NiCd [No. 187] | r2SCAN (remark: doubtful) | mean carrier speed at the Fermi energy: 4.486 10⁵ m/s
NiCu [P-6m2] | PW91 | mean carrier speed at the Fermi energy: 3.442 10⁵ m/s
TaN [No. 194] | LAK (remark: doubtful) | mean carrier speed at the Fermi energy: 5.158 10⁵ m/s
SiSn [P-3m1] | RPBE | mean carrier speed at the Fermi energy: 4.061 10⁵ m/s
InGa [Pm-3m] | r2SCAN (remark: doubtful) | mean carrier speed at the Fermi energy: 14.98 10⁵ m/s
PbSiCO [No. 156] | LAK (remark: doubtful) | mean carrier speed at the Fermi energy: 2.108 10⁵ m/s
rhombohedral Sb [No. 166], at p = 6 GPa | PBE+D3 | mean carrier speed at the Fermi energy: 6.986 10⁵ m/s
AuCu3-type ScIn3 [Pm-3m] | optB86b-vdW (remark: doubtful) | mean carrier speed at the Fermi energy: 5.710 10⁵ m/s
ordered Ta0.5Nb0.5P [No. 156] | LAK | mean carrier speed at the Fermi energy: 2.005 10⁵ m/s
Li2TlAl [Fm-3m] | PBE (remark: doubtful) | mean carrier speed at the Fermi energy: 12.16 10⁵ m/s
B2 AlCo [Pm-3m] | PBE (remark: doubtful) | mean carrier speed at the Fermi energy: 2.818 10⁵ m/s
PdAu [No. 166], uniaxial ε_[1-100] = +2.4%, ε_⊥ = 0 | PBE | mean carrier speed at the Fermi energy: 4.801 10⁵ m/s | E_strain: 5.663 meV per atom | uniaxial stress (+ tensile, − compressive): 4.415 GPa
AlBNSb [No. 156], fixed AlBNAs cell | optB88-vdW (remark: doubtful) | mean carrier speed at the Fermi energy: 8.618 10⁵ m/s
Ge3C [No. 156], +0.8% (0001) biaxial strain | PBE (remark: doubtful) | mean carrier speed at the Fermi energy: 4.263 10⁵ m/s
L12 Pd3Au, -1% (110) biaxial strain | PBE (remark: doubtful) | mean carrier speed at the Fermi energy: 2.487 10⁵ m/s
PtPdMn2 [No. 12] | PBEsol (remark: not the ground state) | mean carrier speed at the Fermi energy: 3.580 10⁵ m/s | highest spin moment of any atom: 3.626 Bohr magnetons [measured: PtPdMn2 (alloy, P4/mmm): ordered moment = 4.09 μB (for Mn, 296 K, neutron powder diffraction)]
Ga3Li [No. 221], -2.4% (111) biaxial strain | LDA (remark: doubtful) | mean carrier speed at the Fermi energy: 12.57 10⁵ m/s
ZrN [No. 194], [0001] axis strained uniaxially by -1% | PBEsol (remark: doubtful) | mean carrier speed at the Fermi energy: 4.767 10⁵ m/s
HgGaTe2 [No. 166] | r2SCAN | mean carrier speed at the Fermi energy: 11.64 10⁵ m/s
SrSi2 [No. 164] | PBE (remark: doubtful) | mean carrier speed at the Fermi energy: 6.212 10⁵ m/s
FeCo3 [No. 221] | PBEsol (remark: doubtful) | mean carrier speed at the Fermi energy: 3.070 10⁵ m/s
LiCu2 [No. 191] | PBEsol (remark: doubtful) | mean carrier speed at the Fermi energy: 9.105 10⁵ m/s
AgCu2In [P4/mmm] | PBEsol+D3 (remark: doubtful) | mean carrier speed at the Fermi energy: 11.42 10⁵ m/s
AuGaTe2 [No. 156], -1% (0001) biaxial strain | optB88-vdW (remark: doubtful) | mean carrier speed at the Fermi energy: 3.480 10⁵ m/s